Simulation summary

[DFT-HSE06] Ba8La15TiO32 in C2/m (remark: the magnetic order is undecided): largest atomic magnetic moment = 0.71 μ_B, magnetic polarization J = 0.01 T
[r2SCAN+rVV10] Tl2Cu2SnS4 in Fmm2: modulus of elasticity in shear = 19 GPa, Young modulus = 49 GPa
[DFT-r2SCAN] Hf2CoPd in C2/m: E_f = -0.53 eV per atom
[DFT-HSE06] LuMoO4Cl in P-1: calculated bandgap energy = 4.26 eV
[r2SCAN+U+rVV10] V4O7 in P-1: calculated density = 4.73 g/cm³, energy relative to competing phases = -1 meV atom⁻¹
[DFT-HSE06] Na7Sr8Mn8CuH48 in Imm2: E_f = -0.25 eV per atom
[DFT-HSE06] chalcopyrite ZnGeP2 in I-42d: mean atomic volume = 20.1 A^3/atom [experiment: volume 20.05 Å³/atom (diffraction)]
[DFT-r2SCAN] BiAsO4 in P21/c, (011) surface: VBM depth below vacuum = 7.58 eV
[r2SCAN+rVV10] InSbTe3 in P21/m: mean atomic volume = 32.3 A^3/atom
[HSE06+D3] Zn4TeSe3 in P-43m: E_f = -0.74 eV per atom
[DFT-HSE06] Dy6MoO12 in R-3 (remark: 4f moments left out): net magnetic moment μ = 0.00 μB/atom
[DFT-HSE06] SbPO4 (antimony orthophosphate) in P21/m: calculated bandgap energy = 5.23 eV
[rev-vdW-DF2] HgP in C2/m: net magnetic moment μ = 0.00 μB/atom
[r2SCAN+rVV10] AlSiSe in R-3m: bulk modulus B = 40 GPa
[DFT-r2SCAN] Nb3AlC in Cmcm, N_i: binding energy of a single interstitial N atom = 1.04 eV, V(host + one N atom) − V(host) = 6.3 Å³, M_tot(host cell + one N atom) − M_tot(host cell) = 0.00 μ_B
[DFT-r2SCAN] BaPt3Ag2 in P6/mmm, face: (0 0 1): relative area of the {0001} form in the equilibrium morphology = 7.3 %
[r2SCAN+rVV10] PdSbTe in P213: net magnetic moment μ = 0.00 μB/atom
[DFT-r2SCAN] Cd5ZnO6 in C2/m: calculated bandgap energy = 0.20 eV [experiment: Cd5ZnO6 (alloy, Fm-3m): optical gap 2.88 eV (film, optical absorption)]
[DFT-r2SCAN] Hf6Ni8Be15 in Fm-3m: modulus of elasticity in shear = 106 GPa, Young modulus = 260 GPa
[r2SCAN+rVV10] Sb3O4F(001) surface in P21/c: surface energy σ = 0.14 J m⁻²
[r2SCAN+rVV10] Hf6CoBi2 in P-62m: mean atomic volume = 21.0 A^3/atom
[r2SCAN+rVV10] KAgTe in Pnma: mean atomic volume = 28.4 A^3/atom
[r2SCAN+rVV10] Zn2AsI in I-42d: E_f = -0.38 eV per atom
[r2SCAN+rVV10] ScZr2Sb(211) surface in P42/mmc: electron work function = 3.42 eV
[r2SCAN+rVV10] InSn2I5 in I4/mcm: mean atomic volume = 36.6 A^3/atom
[r2SCAN+U+rVV10] Sc7V9O24 in P1: modulus of elasticity in shear = 84 GPa, Young modulus = 221 GPa
[r2SCAN+rVV10] Cu2MgSiSe4 in I-42m: net magnetic moment μ = 0.00 μB/atom
[RPBE] YHgCd2(110) surface in Cmcm (remark: on (110), next to Cd and Y): dissociative chemisorption energy of H2 with fragments on neighbouring sites at the RPBE level = 0.20 eV
[DFT-r2SCAN] ordered Mg1.5Zn0.5Au3(10-2) surface in P21/m (remark: on (10−2), next to Au): r2SCAN E_act for surface dissociation of H2 (gas-phase initial state) = 0.576 eV, H2 dissociation TS energy (r2SCAN) = 0.58 eV
[DFT-r2SCAN] TiReB(101) surface in Cmcm: surface energy σ = 3.25 J m⁻²
[DFT-r2SCAN] LuMg2Ir in Cmcm: E_f = -0.51 eV per atom
[DFT-r2SCAN] Ca3PdP2 in Pnma, (013) surface: surface energy σ = 0.75 J m⁻²